crystal & symmetry & case & functional & remark & electron affinity χ [eV] & measured \\
\hline
trigonal Be2MgN2 & P-3m1 & (10-11) slab, top layer Be, then N, from the bulk band edges & r²SCAN & - & -0.74 & - \\
cubic Zn3CdSe4 & P-43m & (110) slab, top layer CdZnSe2, then Se, from the bulk band edges & HSE06 & - & 4.13 & - \\
tetragonal Bi2Ca4O & I4/mmm & (110) slab, top layer a half-occupied layer of Ca, then Ca2Bi2O, from the bulk band edges & HSE06 & - & 1.28 & - \\
CdGaSbSe & R3m & (01-18) surface, ending in CdGaSb over Se, from the bulk band edges & HSE06 & - & 4.15 & - \\
orthorhombic SnMgCaO4 & Imma & (001) slab, top layer Sn2O4, then Ca, from the bulk band edges & HSE06 & - & 3.06 & - \\
orthorhombic Sr5As4 & Cmce & (100) slab, top layer As, then 2 Sr, from the bulk band edges & r2SCAN+rVV10 & - & 3.97 & - \\
NaCl-type CaTe & - & (110) slab, top layer CaTe, then CaTe, from the bulk band edges & HSE06 & - & 2.72 & CaTe (Fm-3m): electron affinity 3.53 eV (temperature dependence of conductivity and thermionic emission) \\
monoclinic ZnCu2GeTeS3 & Cm & (010) slab, top layer ZnGeTeS, then Cu, from the bulk band edges & r²SCAN & - & 4.95 & - \\
wurtz-stannite CdAg2SiS4 & - & (010) slab, top layer Ag2S2, then SiS, from the bulk band edges & HSE06 & - & 3.89 & - \\
monoclinic Mn3K2S4 & P2/c & (100) slab, top layer a half-occupied layer of K, then 2 S, from the bulk band edges & r²SCAN & - & 0.20 & - \\
monoclinic Ba2GeSe4 & P2_1/m & (10-1) slab, top layer Ba, then Se, from the bulk band edges & HSE06 & - & 2.22 & - \\
orthorhombic BaCuPO4F & P2_12_12_1 & (010) slab, top layer a half-occupied layer of O, then a half-occupied layer of O, Cu, O, P, F, BaO, BaO, F, P, O, Cu, 2 O, 2 O and Cu, from the bulk band edges & HSE06 & - & 4.03 & - \\
monoclinic RuGaCa2O6 & P2_1/c & (10-1) slab, top layer 2 O, then O, from the bulk band edges & HSE06 & - & 4.40 & - \\
monoclinic Nb8Cu2O21 & C2/m & (010) slab, top layer a half-occupied layer of Cu, then 6 O, from the bulk band edges & HSE06 & - & 4.65 & - \\
tetragonal GaCuSiSe4 & I-4 & (110) slab, top layer CuGaSe2, then SiSe2, from the bulk band edges & HSE06 & - & 4.06 & - \\
rhombohedral MoSr3O6 & R-3 & (11-20) slab, top layer SrO (out of SrO2), then SrO2, 2 O, 2 Mo, 2 O, SrO2, SrO2 and 2 Sr, from the bulk band edges & r²SCAN & - & 2.12 & - \\
rhombohedral V2Ni2BaO8 & R-3 & (01-15) slab, top layer O, then 2 O, from the bulk band edges & r2SCAN+U & - & 4.22 & - \\
tetragonal AgBaTeF & P4/nmm & (101) slab, top layer Ba, then AgF, from the bulk band edges & HSE06 & - & 0.79 & - \\
monoclinic SnMgAsP & Cc & (010) slab, top layer SnAsP, then Mg, from the bulk band edges & r2SCAN+rVV10 & - & 4.09 & - \\
orthorhombic TiY2O5 & - & (001) slab, top layer YO, then O, from the bulk band edges & HSE06 & - & 1.27 & - \\
LiCa4B3N6 & Im-3m & (100) surface, ending in half a plane of Ca over N, from the bulk band edges & HSE06 & - & -0.67 & - \\
tetragonal ZnPrSbO & P4/nmm & (001) slab, top layer a half-occupied layer of Zn, then Sb, from the bulk band edges & HSE06 & 4f levels left out & 3.98 & - \\
monoclinic VSnSr2O6 & P2_1/c & (001) slab, top layer Sr2O2, then 2 O, from the bulk band edges & HSE06 & - & 0.94 & - \\
monoclinic CsB5O8 & P2_1/c & (100) slab, top layer O, then O and BO, from the bulk band edges & r²SCAN & - & 1.48 & - \\
monoclinic CuCo3P4O16 & Pm & (010) slab, top layer O, then O and CuCoP2O4, from the bulk band edges & HSE06 & - & 7.80 & - \\
cubic Cr4GaNiSe8 & F-43m & (100) slab, top layer a half-occupied layer of Ni, then Cr2Se4, from the bulk band edges & r²SCAN & - & 4.97 & - \\
tetragonal Bi2ErO4Br & P4/mmm & (102) slab, top layer O, then O and Bi, from the bulk band edges & r²SCAN & 4f levels left out & 4.09 & - \\
Gd4Zr3O12 & P-1 & (1-20) surface, ending in O over O and 2 O, from the bulk band edges & HSE06 & - & 1.34 & - \\
cubic HfS2 & Fd-3m & (110) slab, top layer a half-occupied layer of HfS2, then HfS2, from the bulk band edges & r²SCAN & - & 5.60 & - \\
Mn3(AsO4)2 & P21/c & (011) surface, ending in half a plane of O over Mn, half a plane of O and As, from the bulk band edges & HSE06 & - & 3.90 & - \\
spodumene (AlLiSi2O6) & - & (110) slab, top layer O, then AlO, from the bulk band edges & HSE06 & - & 1.60 & - \\
orthorhombic AlCuTeS & I2_12_12_1 & (011) slab, top layer Cu, then Te, from the bulk band edges & r²SCAN & - & 3.85 & - \\